crystal, symmetry, theory, atomic volume [Å³ per atom], observed
monoclinic GeP, -, r2SCAN+D4, 21.5, "volume 20.75 Å³/atom (90 K, diffraction)"
cubic Mg₃NF₃, Pm-3m, DFT (r2SCAN), 10.6, volume 10.71 Å³/atom (diffraction)
CaMnSnO4, Pnma, r2SCAN+U, 12.6, -
monoclinic Tb₆AuTe₅, C2/m, DFT (r2SCAN), 29.3, -
trigonal TbHf₁₅Ti₁₆Al₁₆, P-3m1, DFT (r2SCAN), 18.3, -
orthorhombic CoZr₂O₅, Cmcm, r2SCAN+U, 13.6, -
Ti3Cu4Ga4, Immm, DFT (r2SCAN), 14.2, -
orthorhombic AgMg₂GaTe₄, Pmn2₁, DFT (r2SCAN), 32.3, -
monoclinic La₂Zr₂N₃, C2/m, DFT (r2SCAN), 17.7, -
orthorhombic Mg₃RhSn, Cmcm, DFT (PBEsol), 19.3, -
tetragonal Mo₈BrF₄₇, I4mm, HSE06+D3, 18.5, -
Cu2HfIn, P63/mmc, DFT (r2SCAN), 16.3, -